Simulation summary

NaSe₂Tb (space group R3̄m) by PBEsol => mean atomic volume 25 Å³/atom
Ag₁₂AuCu (space group Cmmm) by SevenNet-l3i5 (machine-learned potential) => mean atomic volume 18 Å³/atom
MgO₈V₃ (space group C2/m) by SevenNet-0 (machine-learned potential) => mean atomic volume 13 Å³/atom
ordered In₄.₅Ga₀.₅Pb (space group P4/mmm), +0.5% (010) biaxial strain by BEEF-vdW => mean atomic volume 29 Å³/atom
InY₂Zn (space group P4/mmm) by PET-MAD-S 1.6 (machine-learned potential) => mean atomic volume 25 Å³/atom
Se₈TaW₃ (space group P6̄m2), -2% uniaxial deformation along [112̄0] by r2SCAN+D3(BJ) => mean atomic volume 21 Å³/atom
Pt7Cu (space group Fm-3m), at 2.5 GPa by rMS-RPBEl => mean atomic volume 14 Å³/atom; vs experiment: Pt7Cu (Fm-3m) at ambient pressure: volume = 14.77 Å³/atom (diffraction)
ordered CuBS₀.₅Se₁.₅ (space group C2), 42% unlike-species pairs, C2 ordering by MACE-MPA-0+D3(BJ) (machine-learned potential) => mean atomic volume 16 Å³/atom
ordered In₀.₆₂₅Ga₀.₃₇₅As (space group C2/m) by HSE06 => mean atomic volume 21 Å³/atom
C₃NNb₂V₂ (space group R3̄m) by r2SCAN => mean atomic volume 10 Å³/atom
Ag₃Ga₂ (space group P3̄m1) by PBEsol => mean atomic volume 18 Å³/atom
ScFeC2 (space group Amm2), -0.8% biaxial strain in the (001) plane by r2SCAN (remark: doubtful) => mean atomic volume 11 Å³/atom
A15 Nb3Si (space group Pm-3n) by PET-OMat-S (machine-learned potential) => mean atomic volume 17 Å³/atom; vs experiment: Nb3Si (Pm-3m): volume = 18.79 Å³/atom (diffraction)
ordered CdSe₀.₂₅S₀.₂₅Te₀.₅ (space group I4̄) by Stillinger-Weber (force field) => mean atomic volume 30 Å³/atom
V (space group P63/mmc) by MACE-MPA-0 (machine-learned potential) => mean atomic volume 14 Å³/atom; vs experiment: V (Im-3m): volume = 13.82 Å³/atom (diffraction)
Bi3S3O2 (space group I4/mmm) by rev-vdW-DF2 => mean atomic volume 21 Å³/atom; vs experiment: volume = 20.31 Å³/atom (diffraction)
B₄UW (space group Cmmm), +1% (001) biaxial strain by PET-OMat-S (machine-learned potential) => mean atomic volume 11 Å³/atom
Pb3Sn2S3Te2 (space group R3m) by PET-OMAD-S (machine-learned potential) => mean atomic volume 28 Å³/atom
C₂Cr₄GaNi (space group P6̄m2), -0.75% uniaxial deformation along [112̄0] by r2SCAN => mean atomic volume 11 Å³/atom
C₄H₃N₃ (space group Pc), at 3 gigapascals by rVV10 => mean atomic volume 9 Å³/atom; vs experiment: C4H3N3 (Pc) at ambient pressure: volume = 10.74 Å³/atom (158 K, diffraction)
Co₆Ga₄MnMo (space group I4/mmm) by PBEsol => mean atomic volume 12 Å³/atom
GaB3N3P (space group Amm2) by PBEsol => mean atomic volume 12 Å³/atom
AuAgCl6 (space group P312), at 1 GPa by PET-MAD-S 1.6+D3(BJ) (machine-learned potential) => mean atomic volume 23 Å³/atom
Mo4Ru6CoNi (space group Cm), -0.75% uniaxial strain along [001] by r2SCAN => mean atomic volume 14 Å³/atom
Ca₃Ga₄Sn₂ (space group C2/m) by PBEsol => mean atomic volume 24 Å³/atom
Rh₄SnZn₃ (space group I4/mmm) by PBEsol => mean atomic volume 14 Å³/atom
Al₇P₄Sb₃ (space group R3m) by r2SCAN => mean atomic volume 24 Å³/atom
Pb3Sn3SSe5 (space group P3m1) by PBEsol => mean atomic volume 27 Å³/atom
Al₃O₂SSc₉ (space group P3̄m1) by SevenNet-l3i5 (machine-learned potential) => mean atomic volume 19 Å³/atom
AgCu₂Mn (space group R3̄m) by r2SCAN => mean atomic volume 14 Å³/atom
O₅Pr₂S₂Zr₂ (space group I4/mmm) by PET-OMat-S+D3(BJ) (machine-learned potential) => mean atomic volume 18 Å³/atom
Cd₂Pb₂S₅Sn (space group I4mm), -1% (110) biaxial strain by r2SCAN => mean atomic volume 24 Å³/atom